First-principles data

[a hybrid's calculation of manganese's light (HSE06 ΔSCF on r2SCAN+U's structure, scaled to measurement)] ZnGeTeO6 [P312]: Mn²⁺ emission energy = 2.096 eV
[a hybrid's calculation of manganese's light (HSE06 ΔSCF on r2SCAN+U's structure, scaled to measurement)] Ca3In2Br8 [R-3m]: Mn²⁺ emission energy = 2.025 eV
[a hybrid's calculation of manganese's light (HSE06 ΔSCF on r2SCAN+U's structure, scaled to measurement)] BeZn3S4 [I-42m]: Mn²⁺ emission energy = 2.052 eV
[a hybrid's calculation of manganese's light (HSE06 ΔSCF on r2SCAN+U's structure, scaled to measurement)] Ta4Ca3O12F2 [R-3m]: Mn²⁺ emission energy = 1.947 eV
[a hybrid's calculation of manganese's light (HSE06 ΔSCF on r2SCAN+U's structure, scaled to measurement)] Mg2ZnO3 [Immm]: Mn²⁺ emission energy = 1.672 eV
[a hybrid's calculation of manganese's light (HSE06 ΔSCF on r2SCAN+U's structure, scaled to measurement)] ZnCs2F4 [I4/mmm]: Mn²⁺ emission energy = 2.109 eV
[a hybrid's calculation of manganese's light (HSE06 ΔSCF on r2SCAN+U's structure, scaled to measurement)] CdKAsO4 [R-3]: Mn²⁺ emission energy = 1.99 eV
[a hybrid's calculation of manganese's light (HSE06 ΔSCF on r2SCAN+U's structure, scaled to measurement)] PbSb2O6-type CaSb2O6 [P-31m]: Mn²⁺ emission energy = 2.513 eV
[a hybrid's calculation of manganese's light (HSE06 ΔSCF on r2SCAN+U's structure, scaled to measurement)] Mg2Ge3O8 [P4332]: Mn²⁺ emission energy = 2.35 eV
[a hybrid's calculation of manganese's light (HSE06 ΔSCF on r2SCAN+U's structure, scaled to measurement)] Ga2Ca2O2Se3 [Pnma], ion: Mn2+: Mn²⁺ emission energy = 1.641 eV
[a hybrid's calculation of manganese's light (HSE06 ΔSCF on r2SCAN+U's structure, scaled to measurement)] normal spinel Al2MgO4: Mn²⁺ emission energy = 2.377 eV
[a hybrid's calculation of manganese's light (HSE06 ΔSCF on r2SCAN+U's structure, scaled to measurement)] MgBa2Si2O7 [P-421m]: Mn²⁺ emission energy = 2.263 eV